When rhombohedral Mg₂AsI (R3m, rhombohedral) (+3% biaxial strain in the (0001) plane) is calculated with DFT (PBEsol), the volume is 32.4 Å^3/atom. We ran DFT (PBEsol) on orthorhombic AlSb (aluminum antimonide) (Cmcm, orthorhombic) (-1.5% uniaxial strain along [010]) and found that its longest Sb–X distance (X = first-shell neighbor) is 2.853 Å and its average transverse strain is 0.443 %. We ran Stillinger-Weber (force field) on orthorhombic Cd₃ZnTe₂Se₂ (Amm2, orthorhombic) (-2.4% uniaxial strain along [001]) and found that its volume is 29.1 Å^3/atom. When orthorhombic TaW₂MoS₈ (Pmm2, orthorhombic) (-3% uniaxial strain along [100], other dimensions held) is calculated with rev-vdW-DF2, the DOS near EF (about ±0.4 eV) is 0.284 states/eV per atom, the energy relative to the unstrained structure is 12.81 meV per atom and the axial stress under uniaxial loading (tensile positive) is -7.541 GPa. We ran r²SCAN+D4 on trigonal Na₂Li₂Se₃O (P3m1, trigonal) and found that its electron effective mass m* is 0.41 m₀. We ran r²SCAN+D3(BJ) on cubic boron nitride (at 4.5 GPa) and found that its volume is 5.8 Å^3/atom. As measured, BN (F-43m) at ambient pressure has a volume of 5.91 Å³/atom (diffraction). When trigonal Cr₂WVN₄ (P3m1, trigonal) is calculated with MACE-MPA-0 (machine-learned potential), the C44 is 97.04 GPa, the Poisson's ratio (Hill) is 0.310, the aggregate compressional wave velocity VP is 6.824 km s⁻¹, the polycrystalline shear wave velocity is 3.581 km s⁻¹ and the Debye temperature derived from elastic moduli is 574.4 K. When SiGeO4 (Pmn21) is calculated with RPBE, the calculated VBM–CBM gap is 2.61 eV.